Simulation summary

WRh2Co [Ama2, No. 40] was studied in PBEsol, where its magnetization M equals 0.1 μB per atom.
NaLiTiCrSe4 [P2/m, No. 10] (periodic 1/1 multilayer) was studied in LAK, where its magnetization M equals 0.5 μB per atom.
CrFeIrPt [Pmm2, No. 25] (periodic 1/1 multilayer) was studied in PBEsol (remark: not the ground state; doubtful), where its magnetization M equals 0.4 μB per atom.
Within vdW-DF-cx, PuSn2 [P6/mmm, No. 191] is found to have a magnetization M of 1.9 μB per atom.
PrFeGe3 [I4mm, No. 107] was studied in PBEsol, where its magnetization M equals 0.3 μB per atom.
Pt4NiCu3 [P4/mmm, No. 123] was studied in PBEsol, where its magnetization M equals 0.2 μB per atom.
Ag2AlFeCl6I2 [P1, No. 1] (periodic 1/1 multilayer) was studied in HSE06 (remark: doubtful: it relaxed to a cell whose proportions differ from the given one's by over 8%), where its magnetization M equals 0.4 μB per atom.
Within HSE12, Fe3Co [Pmmn, No. 59] is found to have a magnetization M of 2.6 μB per atom. In the lab, Fe3Co (phase not stated) shows a saturation moment per atom of 2.5 μB (approximate peak value of Fe-Co alloys near this composition).
Mn2CoIn [F-43m, No. 216] was studied in r2SCAN (remark: not the ground state), where its magnetization M equals 2.1 μB per atom. When it is measured, the saturation moment per atom is 0.475 μB (polycrystal, 5 K, SQUID).
ordered Co2FeAl0.5Ga0.5 [Pmmn, No. 59] (periodic 2/2 multilayer) was studied in LDA, where its magnetization M equals 1.2 μB per atom.
Within HSE06, SmInTe2 [R-3m, No. 166] is found to have a magnetization M of 1.5 μB per atom.
Within r2SCAN, Fe3Co2Ir2Cu [P4mm, No. 99] (periodic 1/1 multilayer) is found to have a magnetization M of 1.7 μB per atom.
Within PBEsol, BaEuZn4Si3Ge [Amm2, No. 38] (periodic 1/1 multilayer) is found to have a magnetization M of 0.7 μB per atom.
A free-standing 2D crystal of neptunyl difluoride (bilayer, 0° twist, O atop O) was studied in HSE03, where its magnetization M equals 0.2 μB per atom.
Within HSE06, CoRu2Sb [P4/mmm, No. 123] (remark: not the ground state) is found to have a magnetization M of 0.9 μB per atom.
NaCuMnTeSe [P3m1, No. 156] (periodic 3/3 multilayer) was studied in vdW-DF-C09, where its magnetization M equals 1.0 μB per atom.
Within HISS, Co2FeAl [Fm-3m] is found to have a magnetization M of 1.3 μB per atom. As measured, Co2FeAl (Fm-3m) has a saturation moment per atom of 1.38 μB.
Within LDA, CrIr3 [Pm-3m, No. 221] is found to have a magnetization M of 0.3 μB per atom.
Fe3Al [Fm-3m] was studied in r2SCAN, where its magnetization M equals 1.7 μB per atom. When it is measured, the saturation moment per atom is 1.3 μB.
CoPdMn2 [R-3m] was studied in PBEsol, where its magnetization M equals 1.9 μB per atom.
FeReAu2Ga4 [Pmm2, No. 25] (periodic 1/1 multilayer) was studied in HSE06, where its magnetization M equals 0.3 μB per atom.
MnCoRu4Sb2 [P4/mmm, No. 123] (periodic 2/2 multilayer) was studied in v2-sregTM (remark: not the ground state), where its magnetization M equals 0.8 μB per atom.
MnFe2Ge [P4/mmm, No. 123] was studied in TM, where its magnetization M equals 1.5 μB per atom. Measurements on MnFe2Ge (hexagonal DO19, P63/mmc) find a saturation moment per atom of 1.212 μB (5 K, vibrating sample magnetometry).
Within WC, CrCoGe [P6_3/mmc, No. 194] is found to have a magnetization M of 0.7 μB per atom.
ordered Cr2As0.5P0.5 [P4/mmm, No. 123] (periodic 1/1 multilayer) was studied in LDA (remark: not the ground state), where its magnetization M equals 0.9 μB per atom.
Co4Ni4N [I4/mmm, No. 139] (periodic 1/1 multilayer) was studied in HSE06, where its magnetization M equals 1.1 μB per atom.
MnVRh2 [P4/mmm, No. 123] (periodic 2/2 multilayer) was studied in PBEsol (remark: not the ground state), where its magnetization M equals 0.4 μB per atom.
Within WC, TaTiCo2 [P4/mmm, No. 123] (periodic 1/1 multilayer) is found to have a magnetization M of 0.5 μB per atom.
Mn2FeIr2CoAlGa [P-4m2, No. 115] (periodic 2/2 multilayer) was studied in r2SCAN, where its magnetization M equals 1.4 μB per atom.
MoWCoNi [P4/nmm, No. 129] (periodic 1/1 multilayer) was studied in r2SCAN, where its magnetization M equals 0.3 μB per atom.
Within LDA, Cd4CoCu3 [P4/mmm, No. 123] is found to have a magnetization M of 0.1 μB per atom.
Within HSE06, Mn2CoRhZn4 [P4/mmm, No. 123] (periodic 1/1 multilayer) is found to have a magnetization M of 1.3 μB per atom.